{"compound": "GaAlInN3", "space_group": "#156", "method": "GGA-PBEsol", "ρ [g/cm^3]": 6.961, "avg. NN distance rNN [Å]": 2.124, "a-axis lattice constant [Å]": 3.046, "c-axis lattice parameter [Å]": 7.530, "average Ga-site bond length (6 nearest neighbors) [Å]": 2.131}
{"compound": "InGaSb2", "space_group": "P3m1", "system": "+3% shear strain between [11-20] and [1-100]", "method": "GGA-PBEsol", "E(ε) − E(0) [meV per atom]": 2.053, "shear stress τ [GPa]": 0.693}
{"compound": "1T-SnSSe", "system": "(0001) plane strained biaxially by -1.5%", "method": "MS2", "electron band mass [m0]": 0.34}
{"compound": "ordered In0.5Ga0.25Al0.25N", "space_group": "#156", "system": "-2.4% [0001] uniaxial strain", "method": "GFN1-xTB (tight binding)", "E(ε) − E(0) [meV per atom]": 3.536, "uniaxial stress (tension positive) [GPa]": -3.112}
{"compound": "Hf3SiO8", "space_group": "#71", "system": "(100) in-plane biaxial strain of -2.25%, no out-of-plane cell relaxation", "method": "r2SCAN meta-GGA", "direction-averaged hole mass mh (harmonic mean) [m0]": 1.635, "E(ε) − E(0) [meV per atom]": 20.24, "⟨σ∥⟩ (tension positive) [GPa]": -13.16}
{"compound": "CaHfCu10", "space_group": "#191", "method": "vdW-DF2", "DOS within ~0.4 eV of EF [states/eV per atom]": 0.503}
{"compound": "Cd2AsCl", "space_group": "P3m1", "system": "+2% biaxial strain in the (0001) plane, other dimensions held", "method": "GGA-PBE", "remark": "doubtful", "distance from Cd to its farthest first-shell neighbor [Å]": 2.868}
{"compound": "PtNi3Ge2Si2", "space_group": "#6", "method": "GGA-PBEsol", "ΔHf [eV atom⁻¹]": -0.5}
{"compound": "ordered Ca0.5Sr0.5SnO3", "space_group": "#123", "method": "GGA-PBEsol", "a-axis lattice constant [Å]": 5.719, "c-axis lattice parameter [Å]": 4.042, "ρ [g/cm^3]": 5.791, "avg. NN distance rNN [Å]": 2.188}
{"compound": "TlCl", "space_group": "#225", "method": "DFT-LDA", "computed band gap Eg [eV]": 1.9, "experimental value": "TlCl (cubic, Pm-3m): band gap = 3.2 eV"}
{"compound": "c-HfO2", "method": "PET-MAD-S 1.6 (machine-learned potential)", "average volume per atom [Å^3/atom]": 11, "experimental value": "volume = 11.15 Å³/atom (diffraction)"}
{"compound": "CsAuF2", "space_group": "#166", "method": "PET-MAD-S 1.6 (machine-learned potential)", "remark": "without LO-TO splitting", "highest Γ-point phonon frequency [cm⁻¹]": 218}